Computed values

antifluorite K₂Se, on the r2SCAN+rVV10 structure by G₀W₀@HSE06 -> calculated Eg^dir 4.44 eV
GdAl2 [Fd-3m] by optB86b-vdW -> cell length a 7.876 Å; vs experiment: a = 7.906 Å (Cu2Mg type)
HgF₂ [Fm-3m, No. 225] by BLYP -> volume 15.5 A^3/atom; vs experiment: volume = 14.17 Å³/atom (diffraction)
cubic Laves phase HfZn₂ by PBE+D3 -> magnetic moment per atom 0.25 μ_B/atom
half-Heusler MnPtSn [F-43m] by r²SCAN+D4 -> spin magnetic moment of Mn 4.06 μ_B; vs experiment: ordered moment = 3.52 μB (cubic half-Heusler, for Mn, 2 K, powder neutron diffraction)
BaGd₂CuO₅ [Pnma, No. 62] by revPBE -> heat of formation -2.48 eV atom⁻¹
Pb₇O₄(BO₃)Br₃ [C2/c, No. 15] by r²SCAN+D3 -> calculated Eg^dir 2.27 eV
Na₂CdGe₂Se₆ [Cc, No. 9] by r²SCAN+rVV10 -> volume 27.1 A^3/atom; vs experiment: volume = 27.11 Å³/atom (296 K, diffraction)
CsGdZnTe₃ [Cmcm, No. 63] by PBE0 -> calculated band gap Eg 2.87 eV; vs experiment: band gap = 2.13 eV (single crystal, single-crystal optical absorption)
orthoferrite YbFeO₃ by r²SCAN+rVV10, corrected for spin-orbit coupling -> calculated band gap Eg 0.24 eV; vs experiment: optical gap = 2.1 eV (orthorhombic)
Y₂C electride [R-3m, No. 166] by PBE0 -> heat of formation -0.37 eV atom⁻¹
scheelite SrWO₄ [I4₁/a, No. 88], on the r2SCAN structure by G₀W₀@r²SCAN, plus r²SCAN's shift by spin-orbit coupling -> calculated Eg^dir 7.03 eV